First-principles data

According to HSE, LaSc2NO2 (#164) has a B0 of 170 GPa.
According to SG4, PbHg3Te4 (#215) has a B0 of 36 GPa.
According to HISS, Ba2NiPt2 (#164) has a B0 of 28 GPa.
At the GGA-PBEsol level, CsRbYInO4 (#10) shows a B0 of 89 GPa.
According to GGA-PBEsol, Zr6Ni2ON (C2/m) has a B0 of 167 GPa.
According to GGA-PBEsol, YZn3Al4 (#123) has a B0 of 84 GPa.
According to PET-OMat-S (machine-learned potential), ScNiSi (#189) has a B0 of 133 GPa.
At the PET-OMAD-S (machine-learned potential) level, θ-Al2Cu (#140) shows a B0 of 101 GPa. Measurements on it find a bulk modulus of 113.4 GPa (4.2 K, ultrasonic pulse-echo).
At the GGA-PBEsol level, ZrInGa2 (#119) shows a B0 of 102 GPa.
According to PET-MAD-S 1.6 (machine-learned potential), LaYAgCu (#99) has a B0 of 58 GPa.
At the PET-OMAD-S (machine-learned potential) level, CuAgGa2O4 (P2/m) shows a B0 of 154 GPa.
According to GGA-PBEsol, Sc4La (#87) has a B0 of 48 GPa.
According to PET-MAD-S 1.6 (machine-learned potential), Ta3Nb5 (#123) has a B0 of 116 GPa.
At the PET-OMat-S (machine-learned potential) level, Hf2TaNbC4 (#10) shows a B0 of 263 GPa.
At the MACE-MPA-0 (machine-learned potential) level, TiNb5Sb2 (#115) shows a B0 of 183 GPa.
At the PET-OMat-S (machine-learned potential) level, MgZn3Ge4As8 (P1) shows a B0 of 56 GPa.
At the DFT-LDA level, RbCdTlCl6 (#149) (remark: doubtful: it relaxed to a cell whose proportions differ from the given one's by over 8%) shows a B0 of 17 GPa.
At the PET-OMAD-S (machine-learned potential) level, InP (indium phosphide) (#36) shows a B0 of 64 GPa. In the lab, InP (zincblende, F-43m) shows a bulk modulus of 71.1 GPa (single crystal, 300 K, from measured elastic constants, ultrasonic wave velocities).
According to PET-OMat-S+D3(BJ) (machine-learned potential), YScIn2N4 (#12) has a B0 of 170 GPa.
According to r²SCAN, Sn4S2SeTe (Cm) has a B0 of 27 GPa.
At the DFT-LDA level, ScTaO4 (scandium tantalate) (#119) shows a B0 of 188 GPa.
According to PET-OMAD-S (machine-learned potential), TaPtGa (#216) has a B0 of 183 GPa.
According to GGA-PBEsol, cristobalite-type boron phosphate (external pressure of 12 GPa) has a B0 of 104 GPa. As measured, BPO4 (I-4) has a bulk modulus of 56 GPa (powder, high-pressure X-ray diffraction).
At the HSE level, NaLi2F3 (#71) shows a B0 of 56 GPa.
At the GGA-PBEsol level, Sr3VPO8 (#160) shows a B0 of 92 GPa.
At the PET-OMAD-S (machine-learned potential) level, Ba2CaSbBr2Cl (#123) shows a B0 of 27 GPa.
According to GGA-PBEsol, MgPb3S4 (#12) has a B0 of 59 GPa.
According to GGA-PBEsol, RbScC2S4O2 (#2) has a B0 of 21 GPa.
According to PET-OMAD-S+D3(BJ) (machine-learned potential), MgCdHg2Se4 (I-42m) has a B0 of 54 GPa.
According to GGA-PBEsol, HfVN2 (P-6) has a B0 of 287 GPa.
At the PET-MAD-S 1.6 (machine-learned potential) level, LiBrF4 (I-4) (remark: doubtful: it relaxed to a cell whose proportions differ from the given one's by over 8%) shows a B0 of 19 GPa.
According to PET-OMat-S (machine-learned potential), MgNbCo2 (#123) has a B0 of 109 GPa.